Computed values

TiMoRu<sub>2</sub> (space group P4/mmm) by PBE → lowest optical phonon at the zone centre (negative if imaginary) 127.0 cm⁻¹
MnCoO3 (space group R-3) by PBE+U → largest spin moment on one atom 3.514 μB
W2S3Se, sheet by LDA (remark: doubtful) → ionization energy 5.58 eV
K<sub>4</sub>PbO<sub>4</sub> (space group P-1) by r2SCAN → theoretical smallest direct gap 2.225 eV
InAlO3 (space group R-3c) by PBE+D3(BJ) → lowest optical phonon at the zone centre (negative if imaginary) -115.0 cm⁻¹
anatase TiO<sub>2</sub> by PBEsol → shear modulus (Hill average) 57.92 GPa, Young's modulus (Hill average) 157.8 GPa, energy relative to the C2/m structure -1.38 meV/atom, Poisson's ratio (Hill average) 0.363, longitudinal speed of sound in a polycrystal 8.294 km/s; vs measured: TiO2 (phase not stated): shear modulus 112 GPa; TiO2 (rutile, P42/mnm): longitudinal speed of sound 9.2 km/s (polycrystal); TiO2 (tetragonal): Young's modulus 280 GPa, Poisson's ratio 0.268 (polycrystal, 293 K)
ordered W<sub>0.75</sub>Mo<sub>0.25</sub>Te<sub>2</sub> (space group Pm) by LDA+SOC → theoretical band gap 0.00 eV
Ca<sub>2</sub>HgB<sub>2</sub>O<sub>6</sub> (space group R-3m) by mBJ (remark: doubtful) → hole mass (harmonic mean over directions) 1.484 m_e
stannite Cu<sub>2</sub>MnSnS<sub>4</sub> (space group I-42m) by PBEsol → lattice constant a 5.418 Å, lattice constant c 10.69 Å, density 4.542 g/cm³, mean distance to the nearest neighbour 2.306 Å, shortest distance from S to its first shell of neighbours 2.274 Å, longest distance from S to its first shell of neighbours 2.455 Å; vs measured: a = 5.506 Å (tetragonal), density 4.343 g/cm³ (tetragonal, X-ray density)
SnPtS<sub>4</sub> (space group P3m1), under biaxial strain of +0.8% in the (0001) plane by LDA → volume 19.9 Å³/atom
Ag9CuIn2Sn4 (space group Cm), +2% uniaxial strain along [100] by PBEsol → lattice constant a 10.82 Å, lattice constant b 9.570 Å, lattice constant c 5.902 Å, density 9.463 g/cm³, mean distance to the nearest neighbour 2.851 Å, shortest distance from Cu to its first shell of neighbours 2.773 Å
ordered ZnS<sub>0.5</sub>Se<sub>0.5</sub> (space group P-4m2), (001)-plane biaxial strain: +3%, cell clamped out of plane by PBE → theoretical band gap 1.25 eV
SnSi<sub>2</sub>CGe<sub>2</sub> (space group P3m1), under an applied pressure of 15 GPa by RPBE → density of states within about 0.4 eV of the Fermi level 0.156 states/eV per atom
CaF2 (space group Pmc21) by vdW-DF → energy of formation -4.21 eV/atom; vs measured: CaF2 (Fm-3m): formation enthalpy -1228 kJ/mol (298 K)
ZnSc<sub>2</sub>GeO<sub>6</sub> (space group I4/m), keeping the ZnGa<sub>2</sub>GeO<sub>6</sub> lattice by PBEsol → hole mass (harmonic mean over directions) 1.174 m_e
Pt<sub>2</sub>Pd<sub>2</sub>GeSi<sub>3</sub> (space group Pm) by LDA → lattice constant a 5.566 Å, lattice constant b 3.559 Å, lattice constant c 5.967 Å, density 10.68 g/cm³, mean distance to the nearest neighbour 2.417 Å, β of the conventional cell 90.22 °
Ti<sub>4</sub>Ni<sub>3</sub>P<sub>8</sub> (space group P-4m2), under biaxial strain of -2.4% in the (001) plane by PBE → theoretical band gap 0.00 eV
Y<sub>2</sub>CuS<sub>4</sub> (space group I4/mmm) by SevenNet-0 (machine-learned potential) → elastic constant C11 170.8 GPa, elastic constant C12 50.05 GPa, elastic constant C13 62.10 GPa, elastic constant C33 168.7 GPa, elastic constant C44 -241.5 GPa
ordered Sc<sub>0.625</sub>In<sub>0.375</sub>N (space group Pmm2) by PET-OMat-S (machine-learned potential) → energy of formation -1.10 eV/atom
InGaNAs (space group Cm) by revPBE+D3(BJ) → volume 18.4 Å³/atom
Mn<sub>3</sub>Cu<sub>3</sub>CdAl<sub>5</sub> (space group P4mm) by MACE-MPA-0 (machine-learned potential) → volume 13.6 Å³/atom
purple plague (AuAl2) (space group Fm-3m) by MACE-MPA-0 (machine-learned potential) → volume 18.5 Å³/atom; vs measured: volume 18.00 Å³/atom (diffraction)
AgTlSe<sub>2</sub> (space group P3m1) by PBEsol → lattice constant a 4.342 Å, lattice constant c 6.980 Å, density 6.850 g/cm³, mean distance to the nearest neighbour 2.604 Å, shortest distance from Ag to another atom 2.556 Å
CdZnPt<sub>2</sub>F<sub>12</sub> (space group P-1) by PBE → volume 14.2 Å³/atom